Calculated properties

| compound | space group | case | method | remark | result | measured |
|---|---|---|---|---|---|---|
| MgTiRh4Zn2 | P4/mmm | - | r²SCAN | - | cell parameter a 4.272 Å; unit-cell edge length c 6.074 Å; calculated density 9.207 g/cm³; ⟨d<sub>NN</sub>⟩ 2.613 Å; d<sub>min</sub>(Ti–first shell) 2.604 Å; distance from Ti to its farthest first-shell neighbor 2.604 Å | - |
| H<sub>3</sub>PO<sub>4</sub> | Cm | external pressure of 4 GPa | HSE06+D3 | - | cell parameter a 5.459 Å; lattice parameter b 6.130 Å; unit-cell edge length c 4.455 Å; calculated density 2.518 g/cm³; ⟨d<sub>NN</sub>⟩ 1.104 Å; d<sub>min</sub>(H–first shell) 0.974 Å | H3PO4 (monoclinic, P21/c) at ambient pressure: density 2 g/cm³ (single crystal, 298 K, X-ray lattice constants) |
| BaZnO<sub>2</sub> | P3<sub>1</sub>21 | - | HSE | - | cell parameter a 5.894 Å; unit-cell edge length c 6.734 Å; calculated density 5.770 g/cm³; ⟨d<sub>NN</sub>⟩ 2.113 Å; d<sub>min</sub>(Zn–first shell) 1.935 Å; distance from Zn to its farthest first-shell neighbor 2.031 Å | a = 5.886 Å (hexagonal, distorted low-quartz type) |
| Zr<sub>6</sub>CSb | R-3 | - | r²SCAN | - | cell parameter a 8.716 Å; unit-cell edge length c 7.661 Å; calculated density 6.733 g/cm³; ⟨d<sub>NN</sub>⟩ 2.373 Å | - |
| CdHg<sub>2</sub>S<sub>3</sub> | Cc | - | r²SCAN | - | cell parameter a 7.248 Å; lattice parameter b 12.55 Å; unit-cell edge length c 7.255 Å; calculated density 6.510 g/cm³; ⟨d<sub>NN</sub>⟩ 2.555 Å; β (conventional cell) 109.5 ° | - |
| CaLa<sub>2</sub>SnO<sub>6</sub> | R-3 | - | HSE | - | cell parameter a 5.957 Å; unit-cell edge length c 14.21 Å; calculated density 6.074 g/cm³; ⟨d<sub>NN</sub>⟩ 2.148 Å | - |
| Eu2H3Cl | P-3m1 | +1.6% biaxial strain in the (0001) plane | GGA-PBEsol | - | cell parameter a 4.000 Å; unit-cell edge length c 6.486 Å; calculated density 6.325 g/cm³; ⟨d<sub>NN</sub>⟩ 2.474 Å; d<sub>min</sub>(Cl–first shell) 2.999 Å; distance from Cl to its farthest first-shell neighbor 3.243 Å | - |
| CuZr | Cm | - | GGA-PBEsol | - | cell parameter a 6.403 Å; lattice parameter b 8.160 Å; unit-cell edge length c 5.374 Å; calculated density 7.607 g/cm³; ⟨d<sub>NN</sub>⟩ 2.617 Å; β (conventional cell) 105.7 ° | CuZr (amorphous, metallic glass): density 7.33 g/cm³ |
| Ti<sub>3</sub>Pt | Pm-3n | - | r²SCAN | - | cell parameter a 5.025 Å; calculated density 8.862 g/cm³; ⟨d<sub>NN</sub>⟩ 2.587 Å; d<sub>min</sub>(Ti–first shell) 2.513 Å; distance from Ti to its farthest first-shell neighbor 3.077 Å | a = 5.031 Å (A15) |
| SnSi<sub>7</sub>C<sub>2</sub> | Cm | (001) in-plane biaxial strain of +1.6% | r²SCAN | - | cell parameter a 12.18 Å; lattice parameter b 3.682 Å; unit-cell edge length c 8.898 Å; calculated density 3.245 g/cm³; ⟨d<sub>NN</sub>⟩ 2.131 Å; d<sub>min</sub>(Si–first shell) 1.913 Å | - |
| AlSb | R-3m | external pressure of 2 GPa | r²SCAN | - | cell parameter a 3.217 Å; unit-cell edge length c 14.64 Å; calculated density 5.647 g/cm³; ⟨d<sub>NN</sub>⟩ 3.066 Å; d<sub>min</sub>(Al–first shell) 3.066 Å; distance from Al to its farthest first-shell neighbor 3.217 Å | AlSb (F-43m) at ambient pressure: density 4.28 g/cm³ |
| VReSe3Te | Pm | -1% biaxial strain in the (001) plane | r2SCAN+D3(BJ) | - | cell parameter a 5.918 Å; lattice parameter b 3.251 Å; unit-cell edge length c 6.629 Å; calculated density 7.835 g/cm³; ⟨d<sub>NN</sub>⟩ 2.507 Å; d<sub>min</sub>(Se–first shell) 2.429 Å | - |
| Co<sub>3</sub>Pt<sub>5</sub> | P4/mmm | - | GGA-PBEsol | - | cell parameter a 2.690 Å; unit-cell edge length c 14.89 Å; calculated density 17.76 g/cm³; ⟨d<sub>NN</sub>⟩ 2.596 Å | - |
| γ-InSe | R3m | -1.2% biaxial strain in the (10-10) plane | HSE06+D3 | - | cell parameter a 4.033 Å; unit-cell edge length c 25.39 Å; calculated density 5.447 g/cm³; ⟨d<sub>NN</sub>⟩ 2.633 Å; d<sub>min</sub>(Se–first shell) 2.632 Å; distance from Se to its farthest first-shell neighbor 2.640 Å | unstrained InSe (rhombohedral, R3m): a = 4.015 Å, density 5.59 g/cm³ |
| UCu<sub>2</sub>P<sub>2</sub>O<sub>10</sub> | C2/m | (010) in-plane biaxial strain of +3% | GGA-PBEsol | - | cell parameter a 14.55 Å; lattice parameter b 5.645 Å; unit-cell edge length c 5.191 Å; calculated density 4.792 g/cm³; ⟨d<sub>NN</sub>⟩ 1.656 Å; d<sub>min</sub>(O–first shell) 1.522 Å | UCu2P2O10 (C2/m): a = 14.04, b = 5.76, c = 5.028 Å (on the paper's own axes) |
| Al<sub>6</sub>Se<sub>5</sub>S | P3m1 | (0001) in-plane biaxial strain of +3% | HSE06+D3 | - | cell parameter a 3.814 Å; unit-cell edge length c 24.52 Å; calculated density 3.165 g/cm³; ⟨d<sub>NN</sub>⟩ 2.450 Å; d<sub>min</sub>(Se–first shell) 2.463 Å; distance from Se to its farthest first-shell neighbor 2.463 Å | - |
| V2CrSi6 | C222 | +2% biaxial strain in the (100) plane | r²SCAN | - | cell parameter a 4.443 Å; lattice parameter b 7.947 Å; unit-cell edge length c 6.427 Å; calculated density 4.718 g/cm³; ⟨d<sub>NN</sub>⟩ 2.491 Å; d<sub>min</sub>(Si–first shell) 2.482 Å | - |
| Pd<sub>2</sub>Pt<sub>6</sub>Si | Immm | -1.5% [010] uniaxial strain | r²SCAN | - | cell parameter a 3.948 Å; lattice parameter b 8.115 Å; unit-cell edge length c 8.325 Å; calculated density 17.57 g/cm³; ⟨d<sub>NN</sub>⟩ 2.668 Å; d<sub>min</sub>(Si–first shell) 2.656 Å | - |
| K2Cd2STeSe | Cm | -1.5% biaxial strain in the (001) plane | HSE | - | cell parameter a 14.49 Å; lattice parameter b 4.399 Å; unit-cell edge length c 8.190 Å; calculated density 4.053 g/cm³; ⟨d<sub>NN</sub>⟩ 2.754 Å; d<sub>min</sub>(Se–first shell) 2.699 Å | - |
| MnFe3PtNi3 | Cm | - | GGA-PBEsol | not the ground state | cell parameter a 8.746 Å; lattice parameter b 5.050 Å; unit-cell edge length c 4.406 Å; calculated density 10.75 g/cm³; ⟨d<sub>NN</sub>⟩ 2.480 Å; β (conventional cell) 109.5 ° | - |
| Hf5Bi4 | I4/m | -1.6% biaxial strain in the (001) plane | r²SCAN | - | cell parameter a 10.89 Å; unit-cell edge length c 3.972 Å; calculated density 12.19 g/cm³; ⟨d<sub>NN</sub>⟩ 2.998 Å; d<sub>min</sub>(Hf–first shell) 2.980 Å; distance from Hf to its farthest first-shell neighbor 3.972 Å | - |
| Au<sub>8</sub>Zn<sub>2</sub>Al | C2/m | (100) in-plane biaxial strain of -1% | r²SCAN | - | cell parameter a 14.81 Å; lattice parameter b 4.087 Å; unit-cell edge length c 6.358 Å; calculated density 15.66 g/cm³; ⟨d<sub>NN</sub>⟩ 2.667 Å; d<sub>min</sub>(Al–first shell) 2.654 Å | - |
| W | Pm-3n | - | r²SCAN | - | cell parameter a 5.060 Å; calculated density 18.85 g/cm³; ⟨d<sub>NN</sub>⟩ 2.605 Å; d<sub>min</sub>(W–first shell) 2.530 Å; distance from W to its farthest first-shell neighbor 3.099 Å | a = 5.046 Å (β, cubic), density 19 g/cm³ (β (A15)) |
| CdZn3S4 | P-4m2 | - | GGA-PBEsol | - | cell parameter a 3.854 Å; unit-cell edge length c 11.03 Å; calculated density 4.426 g/cm³; ⟨d<sub>NN</sub>⟩ 2.349 Å | - |
| C12H12N2S2 | P-1 | at 3 GPa | HSE06+D3 | - | cell parameter a 6.389 Å; lattice parameter b 6.911 Å; unit-cell edge length c 6.952 Å; calculated density 1.660 g/cm³; ⟨d<sub>NN</sub>⟩ 1.186 Å | - |
| C<sub>2</sub>H<sub>18</sub>CdN<sub>2</sub>O<sub>12</sub>S<sub>2</sub> | P-1 | external pressure of 1 GPa | r2SCAN+D3(BJ) | - | cell parameter a 6.833 Å; lattice parameter b 7.091 Å; unit-cell edge length c 7.288 Å; calculated density 2.300 g/cm³; ⟨d<sub>NN</sub>⟩ 1.179 Å | C2H18CdN2O12S2 (P-1): a = 6.911, b = 7.306, c = 7.363 Å (single crystal, 293 K, single-crystal X-ray diffraction, on the paper's own axes) |
| Hf<sub>6</sub>Co<sub>4</sub>Cu<sub>5</sub>Au | Amm2 | external pressure of 8 GPa | r²SCAN | - | cell parameter a 6.260 Å; lattice parameter b 11.49 Å; unit-cell edge length c 6.571 Å; calculated density 12.80 g/cm³; ⟨d<sub>NN</sub>⟩ 2.523 Å; d<sub>min</sub>(Cu–first shell) 2.524 Å | - |
| Ca<sub>2</sub>NiN<sub>2</sub> | C2/m | -0.5% [010] uniaxial strain | r²SCAN | - | cell parameter a 10.73 Å; lattice parameter b 4.891 Å; unit-cell edge length c 6.816 Å; calculated density 3.691 g/cm³; ⟨d<sub>NN</sub>⟩ 2.043 Å; d<sub>min</sub>(Ni–first shell) 1.819 Å | - |
| TaNb<sub>3</sub>As<sub>2</sub>N<sub>2</sub> | Cm | - | r²SCAN | - | cell parameter a 11.41 Å; lattice parameter b 3.122 Å; unit-cell edge length c 6.564 Å; calculated density 9.400 g/cm³; ⟨d<sub>NN</sub>⟩ 2.346 Å; β (conventional cell) 105.5 ° | - |
| GeSi7C2 | R3m | -0.5% biaxial strain in the (11-20) plane | r²SCAN | - | cell parameter a 3.562 Å; unit-cell edge length c 44.26 Å; calculated density 2.992 g/cm³; ⟨d<sub>NN</sub>⟩ 2.114 Å; d<sub>min</sub>(Ge–first shell) 1.990 Å; distance from Ge to its farthest first-shell neighbor 2.152 Å | - |
| AgCd<sub>2</sub>InSe<sub>4</sub> | Cm | - | HSE | - | cell parameter a 15.88 Å; lattice parameter b 4.317 Å; unit-cell edge length c 7.525 Å; calculated density 5.526 g/cm³; ⟨d<sub>NN</sub>⟩ 2.606 Å; β (conventional cell) 117.2 ° | - |
| Mn<sub>2</sub>Co<sub>3</sub>Si | P6<sub>3</sub>/mmc | - | r²SCAN | - | cell parameter a 4.706 Å; unit-cell edge length c 7.611 Å; calculated density 7.160 g/cm³; ⟨d<sub>NN</sub>⟩ 2.449 Å | - |